Computed values

| formula | space group | system | functional | remark | computed direct band gap [eV] | lab value |
|---|---|---|---|---|---|---|
| ordered Sc0.5Ga0.5N | P3m1, No. 156 | - | GW (G0W0@PBE) | - | 3.206 | - |
| HfSiO4 (hafnium(IV) silicate) | Cmmm, No. 65 | +1.5% uniaxial strain along [001], other dimensions held | HSE06@PBE | - | 3.702 | - |
| α-Al2O3 | R-3c | - | RPBE | - | 6.230 | band gap = 9.0 eV (α (corundum), approximate value) |
| ordered Hf0.5Zr0.5O2 | P2_1/m, No. 11 | +1% uniaxial strain along [100] | HSE06@PBE | - | 6.403 | - |
| AlGaPAs | Pmc2_1, No. 26 | +1.2% shear strain between [001] and [010] | PBE+D3(BJ) | - | 1.301 | - |
| GeSb2Se2Te2 | - | sheet, +0.75% uniaxial strain along a shortest lattice vector | DFT (LDA) | - | 0.430 | - |
| Li2TaNbO6 | C2/m, No. 12 | +1.2% uniaxial strain along [100] | HSE06@PBE | - | 5.806 | - |
| low quartz (silicon(IV) oxide) | - | at 3 GPa | HSE06@PBE | - | 8.313 | SiO2 (P42/mnm) at ambient pressure: optical gap = 8.75 eV (single crystal, 290 K, optical absorption threshold) |
| YSc2In2N5 | Imm2, No. 44 | - | DFT (r2SCAN) | - | 1.414 | - |
| ordered Sn0.5Si0.5C | P3m1, No. 156 | on the lattice of PbSiC2 | GW (G0W0@PBE) | - | 2.246 | - |
| ordered In0.5Al0.5N | Pna2_1, No. 33 | +1% uniaxial strain along [010] | DFT (PBE) | - | 1.479 | In0.5Al0.5N (alloy, wurtzite, P63mc): optical gap = 2.56 eV (film, sputtered on sapphire, degenerate n-type 10^20-10^21 cm-3, Burstein-Moss shifted) |
| InAl2Sb2As | P3m1, No. 156 | - | MS2 | - | 0.660 | - |
| CdZn2O3 | Cm, No. 8 | +1.5% shear strain between [100] and [010] | DFT (PBEsol) | - | 0.176 | - |
| 1T-stannic selenide | - | +3% uniaxial strain along [1-100], other dimensions held | PBE+D3(BJ) | - | 0.553 | unstrained SnSe2 (CdI2 type (C6), P-3m1): smallest direct gap = 1.62 eV (direct transition, optical absorption) |
| NiSi3P4 | I-42m | at 4 GPa | GW (G0W0@PBEsol) | - | 0.806 | - |
| Ge2SeTe | R-3m | - | B3LYP | - | 1.126 | - |
| AgPO3 (silver(I) metaphosphate) | Fd-3m, No. 227 | - | hybrid DFT (HSE06) | - | 2.699 | - |
| Mo2SSeTe2 | P3m1, No. 156 | +0.75% biaxial strain in the (0001) plane | HSE06@PBE | doubtful: the step to a band edge, which was taken from another method's bands, may not hold here | 0.896 | - |
| Mg2TiSiO6 | R3, No. 146 | at 9 GPa | r²SCAN0 | - | 6.375 | - |
| CaMgF4 | Cmcm, No. 63 | - | PBE0@PBE | - | 8.777 | - |
| ordered SnSe1.25S0.75 | Cm, No. 8 | - | PBE+D3 | - | 0.418 | - |
| FeSi-type ruthenium monosilicide | - | -2.25% biaxial strain in the (001) plane | GW (G0W0@PBEsol) | doubtful: the step to a band edge, which was taken from another method's bands, may not hold here | 0.429 | unstrained RuSi (P213): band gap = 0.26 eV (electrical transport) |
| ordered CdSe0.5Te0.5 | P-4m2, No. 115 | - | GW (G0W0@PBEsol) | - | 1.026 | - |
| B2PN | - | sheet, -1.5% biaxial strain in its plane | DFT (r2SCAN) | - | 1.965 | - |